Simulation summary

- Zr4In2AlGa intermetallic [Cmmm, #65]: PET-OMat-S (machine-learned potential) V/N 21 Å³ per atom
- tetragonal TiRh: PBEsol V/N 14 Å³ per atom [experiment: volume = 14.95 Å³/atom (diffraction)]
- C32H26N2O4 [P-1, #2]: HSE06+D3(BJ) (remark: doubtful: the cell isn't fully relaxed) V/N 9 Å³ per atom [experiment: volume = 8.84 Å³/atom (150 K, diffraction)]
- indium sesquitelluride (In2Te3) [P3m1, #156]: vdW-DF-C09 V/N 37 Å³ per atom [experiment: In2Te3 (F-43m): volume = 35.18 Å³/atom (diffraction)]
- ZrTiCo2 [P4/mmm], P4/mmm order with 67% unlike pairs: r2SCAN V/N 15 Å³ per atom
- BaAg2SiO3Se [Cmm2, #35], (100)-plane biaxial strain: -2%: r2SCAN V/N 18 Å³ per atom
- Ag8Pd intermetallic [P-3m1, #164]: PBEsol V/N 16 Å³ per atom
- bismuth selenide bromide (BiSeBr) [P6_3mc, #186]: PET-OMAD-S+D3(BJ) (machine-learned potential) V/N 29 Å³ per atom